formula  space group  case  experimental value  method  calculated band gap Eg [eV]
tetragonal SrTiN₂  No. 129  (100) facet, film thickness 17.3 Å  bulk SrTiN2 (P4/nmm): band gap = 1.63 eV (polycrystal, optical absorption edge)  r2SCAN+SOC  1.42
BaPt2InSn  P21/m  (010) surface, 7.0 Å film  -  WC  0.00
monoclinic LaSeO₃F  No. 11  -  -  HSE06  5.84
trigonal PbMn₂Cl₆  No. 162  -  -  PBEsol  1.67
tetragonal SrCuSF  No. 129  -  band gap = 3.1 eV  HSE06  2.80
tetragonal Ti₃Sn  No. 139  -  -  HSE06  0.00
rhombohedral HfSHBr  No. 160  -  -  HSE06+D3  3.13
orthorhombic La₂NiGaSi₂  No. 44  -  -  HSE03  0.00